Simulation summary

At the GGA-PBEsol level, Li7TaO6 (No. 146) shows an average volume per atom of 9.2 Å³ per atom. At the PET-OMAD-S (machine-learned potential) level, ordered In0.75Al0.25P (No. 160) ((0001)-plane biaxial strain: +2%, cell clamped out of plane) shows an elastic strain energy of 9.436 meV per atom and a mean biaxial stress (tension positive) of 2.991 GPa. At the GGA-PBEsol level, Y6InAlN8 (No. 12) (+0.75% [100] uniaxial strain) shows an average volume per atom of 13.4 Å³ per atom. According to GGA-PBE, Sc2GaBi3 (No. 187) (biaxial ε_∥ = -1.5%, (11-20) plane) has an average volume per atom of 28.7 Å³ per atom. At the MACE-MPA-0+D3(BJ) (machine-learned potential) level, 3C-silicon carbide (No. 216) (biaxial ε_∥ = -2%, (001) plane) shows an elastic strain energy of 9.788 meV per atom and a mean biaxial stress (tension positive) of -7.767 GPa. According to GGA-PBE, Ba3HfTi2O9 (Pmm2) (+1.2% biaxial strain in the (100) plane) (remark: doubtful) has a hole effective mass (harmonic mean over directions) of 1.355 m_0. According to TPSS, TaZrN2 (No. 174) has a N(E) within ~0.4 eV of E_F of 0.355 states/eV per atom. According to CHGNet 0.3.0 (machine-learned potential), SrHfO3 (R3m) (remark: doubtful) has an average volume per atom of 14.2 Å³ per atom. At the r²SCAN level, YCr2CdO6 (Pm) shows a net magnetization of 0.50 μB per atom. As measured, CdTe (F-43m) has a highest zone-centre phonon of 141 cm⁻¹ (Raman scattering). At the GGA-PBEsol level, zinc-blende CdTe (F-43m) (remark: without LO-TO splitting) shows a highest Γ-point phonon frequency of 143 1/cm. According to GGA-PBE, MoCoB (No. 62) has a maximum local spin moment of 0.000 μB. At the GGA-PBE level, MnCd2ZnO4 (P3m1) shows a net magnetization of 0.60 μB per atom. At the rev-vdW-DF2 level, 1T-hafnium diselenide (No. 164) (biaxial ε_∥ = -1.5%, (0001) plane) shows an average volume per atom of 24.7 Å³ per atom. At the GGA-PBE level, NaPt3C (No. 191) (at the lattice parameters of NaPt3B) shows a N(E) within ~0.2 eV of E_F of 0.208 states/eV per atom. At the optB86b-vdW level, Ca2ZnBi2 (No. 72) shows a N(E) within ~0.2 eV of E_F of 0.103 states/eV per atom. At the PBE+D3(BJ) level, ordered ReSe1.25Te0.75 (No. 156) (remark: doubtful) shows a net magnetization of 0.03 μB per atom. According to SCAN, Ga2AlN3 (No. 186) (remark: doubtful: it includes the strain energy of another functional's geometry) has a formation enthalpy of -0.91 eV atom⁻¹. At the mBJ level, Pb2BiNbO6 (No. 87) shows a hole effective mass (harmonic mean over directions) of 0.454 m_0. Experiment gives unstrained SbAs (R3m) a band gap of 0 eV (metallic, no gap). According to WC, antimony arsenide (No. 160) (+4.5% shear deformation between [11-20] and [0001]) has a computed VBM–CBM gap of 0.00 eV. At the GGA-PBEsol level, CaPbZrTiO6 (Pmm2) shows a bulk modulus B of 111 GPa. According to PBE+U, MgCo2V2O8 (C2/m) has a formation enthalpy of -2.18 eV atom⁻¹. According to GFN1-xTB (tight binding), RuCo2NiSi8 (No. 47) ((001)-plane biaxial strain: +1.5%, cell clamped out of plane) has an elastic strain energy of 6.264 meV per atom and a mean biaxial stress (tension positive) of 4.336 GPa. According to WC, strontium subnitride (No. 166) (+2.4% [0001] uniaxial strain) has a lowest ω_opt(Γ) (< 0 if imaginary) of 106.5 1/cm. At the GGA-PBE level, an ultrathin sheet of cobalt(II) iodide (at the lattice parameters of FeI2) (remark: doubtful) shows a WF of 5.39 eV. In experiments on LaVO3 (Pm-3m) at ambient pressure, the volume is 11.96 Å³/atom (diffraction). At the GGA-PBEsol level, lanthanum vanadite (No. 221) (pressurized to 2 GPa) (remark: doubtful) shows an average volume per atom of 11.3 Å³ per atom. At the HSE level, CdZnO2 (P3m1) (on the lattice of MgZnO2) shows a computed VBM–CBM gap of 0.81 eV. As measured, unstrained BiPd (Cmc21) has a volume of 20.90 Å³/atom (diffraction). According to GGA-PBEsol, β-BiPd (biaxial ε_∥ = +1.6%, (100) plane) has an average volume per atom of 21.1 Å³ per atom. At the GGA-PBEsol level, TlPb3 (No. 225) shows an average volume per atom of 29.7 Å³ per atom. At the GGA-PBEsol level, Co4GeSi3 (R3) (-1% biaxial strain in the (10-10) plane) shows a c of 7.635 angstrom, a crystal density of 7.574 g/cm³, a mean nearest-neighbour (NN) spacing of 2.301 angstrom, a shortest Ge–neighbor distance in the first coordination shell of 2.328 angstrom, a longest Ge bond length in the first coordination shell of 2.765 angstrom and a strain along the (10-10) plane normal of 0.806 %. At the HSE06@PBE level, Zn2Hg2S3Se (No. 25) (+1.6% [100] uniaxial strain) shows a computed VBM–CBM gap of 1.15 eV. According to HSE, thenardite (sodium sulfate) (No. 70) has a computed VBM–CBM gap of 7.00 eV. According to r2SCAN+rVV10, TaMoSb2Cl2 (P-6m2) (remark: doubtful: it includes the strain energy of another functional's geometry) has a formation enthalpy of -0.38 eV atom⁻¹.